Simulation summary

- Sr2AgAuBi2 (P-6m2, No. 187): PBE+D3(BJ) calculated band gap 0.0 eV
- AlB3N4 (P3m1, No. 156): hybrid DFT (HSE06) calculated band gap 4.9 eV
- W2Se3S (Cm), sheet, 1 layer: HSE06@PBE calculated band gap 2.2 eV
- P-copper tungsten sulfide, freestanding sheet, 2-layer: r²SCAN+D3(BJ) calculated band gap 1.7 eV [experiment: Cu2WS4 (I-42m): optical gap 2.1 eV (roughly, at an unstated temperature, by diffuse reflectance, on a powder)]
- wurtzite gallium arsenide, (11-20) slab, 6.0 Å slab: PBE+D3 calculated band gap 0.8 eV [experiment: bulk GaAs (cubic, F-43m): band gap 1.42 eV (direct)]
- FeB-type YPt: revPBE calculated band gap 0.0 eV
- NiAl5 (C2/m), (100) surface, 13.3 Å film: DFT (PBEsol) calculated band gap 0.0 eV
- karrooite (MgTi2O5) (Cmcm), (001) surface, 15.2 Å film: DFT (PBE) calculated band gap 2.2 eV [experiment: bulk MgTi2O5 (pseudobrookite, Cmcm): band gap 3.4 eV]